Crystal; Symmetry; System; Method; Formation energy [eV/atom]; observed
marcasite-type OsSb₂; -; -; r²SCAN+rVV10; -0.06; formation enthalpy = -22.2 kJ/mol, or -0.0767 eV/atom (powder, high-temperature direct synthesis calorimetry)
CaNbO₂N; Pmc2₁; -; r2SCAN; -2.54; -
Ba₃SrHgMn₂O₉; P321; -; r²SCAN+U; -2.42; -
Mg₄InGa₃Sb₄Se₄; P3m1; -; r²SCAN+rVV10; -0.78; -
RbBiO₃; Pn3̄; -; r2SCAN; -1.26; -
Sm2Zr3O9; P-1; no spin; r2SCAN; -3.78; -
Ac₂MgIn; Fm3̄m; -; PBEsol; -0.28; -
LaLu₂ScTe₆; Cmc2₁; -; r2SCAN; -1.55; -
Sc2Nb2VIn; P4/mmm; -; PBEsol; -0.09; -
Ca2AgTaO6; P21/m; -; r2SCAN; -2.50; -
ZrNbTe; P4/nmm; -; r²SCAN+D4; -0.59; -
Ba₇SrCaSi₁₂O₁₅(CN₂)₆N₈; P1; -; PBE0; -1.78; -
CdV₄O₁₁; C2/m; -; r2SCAN; -2.35; -
Cu₃Mg₂SbO₆; R3̄c; -; r2SCAN; -1.70; -
NaSbSe₂; C2/c; -; r²SCAN+rVV10; -0.75; -
TiGeO4; I-4m2; -; HSE06; -2.40; -